Computed values

| compound | space group | expt. | functional | result |
|---|---|---|---|---|
| magnesium tin nitride | No. 187 | - | PET-OMat-S (machine-learned potential) | elastic constant C44 109.7 GPa |
| ZnSiSb2 | No. 156 | - | SevenNet-0 (machine-learned potential) | elastic constant C44 8.07 GPa |
| B2 cobalt aluminide | No. 221 | Debye temperature = 630 K (calorimetric, adiabatic low-temperature calorimetry) | r²SCAN | elastic constant C44 163.0 GPa; Poisson's ratio (Hill average) 0.225; longitudinal speed of sound in a polycrystal 7.718 km/s; transverse speed of sound in a polycrystal 4.595 km/s; elastic Debye temperature 676.3 K |
| YSc2Al2As5 | R3m | - | MACE-MPA-0 (machine-learned potential) | elastic constant C44 32.12 GPa; Poisson's ratio (Hill average) 0.301; longitudinal speed of sound in a polycrystal 5.116 km/s; transverse speed of sound in a polycrystal 2.729 km/s; elastic Debye temperature 331.4 K |
| CoNi2Cu2 | R-3m | - | EAM (force field) | elastic constant C44 58.85 GPa; Poisson's ratio (Hill average) 0.295; longitudinal speed of sound in a polycrystal 5.169 km/s; transverse speed of sound in a polycrystal 2.786 km/s; elastic Debye temperature 412.3 K |
| silver tetrachloroaluminate | No. 112 | - | PET-OMat-S (machine-learned potential) | elastic constant C44 3.79 GPa; Poisson's ratio (Hill average) 0.353; longitudinal speed of sound in a polycrystal 2.120 km/s; transverse speed of sound in a polycrystal 1.011 km/s; elastic Debye temperature 106.6 K |
| hexagonal-diamond germanium | No. 194 | - | AM05 | elastic constant C44 43.00 GPa |
| Mg3Li2As2Te | No. 123 | - | PET-OMAD-S (machine-learned potential) | elastic constant C44 16.83 GPa |
| AuMn3La2Si4 | No. 115 | - | PET-OMat-S (machine-learned potential) | elastic constant C44 76.63 GPa |
| Ru2TiLaO6 | No. 146 | - | MACE-MPA-0 (machine-learned potential) | elastic constant C44 37.33 GPa; Poisson's ratio (Hill average) 0.407; longitudinal speed of sound in a polycrystal 5.743 km/s; transverse speed of sound in a polycrystal 2.276 km/s; elastic Debye temperature 334.6 K |
| vanadium dioxide | No. 139 | - | r²SCAN | elastic constant C44 16.99 GPa; largest spin moment on one atom 0.780 μB |
| cadmium selenide | No. 194 | - | PBEsol | elastic constant C44 7.05 GPa |
| ZnCr6GeC2 | No. 123 | - | MACE-MPA-0 (machine-learned potential) | elastic constant C44 45.69 GPa |
| GaAl4InN6 | No. 156 | - | PET-OMat-S (machine-learned potential) | elastic constant C44 93.30 GPa |
| GaIn2PAs2 | No. 119 | - | PET-OMat-S+D3(BJ) (machine-learned potential) | elastic constant C44 38.61 GPa; Poisson's ratio (Hill average) 0.298; Vickers hardness (empirical estimate) 4.309 GPa; longitudinal speed of sound in a polycrystal 4.379 km/s; transverse speed of sound in a polycrystal 2.347 km/s; elastic Debye temperature 264.6 K |
| ordered GeS0.5Se0.5 | No. 166 | - | PET-OMat-S (machine-learned potential) | elastic constant C44 50.76 GPa; Poisson's ratio (Hill average) 0.254; longitudinal speed of sound in a polycrystal 4.548 km/s; transverse speed of sound in a polycrystal 2.613 km/s; elastic Debye temperature 311.1 K |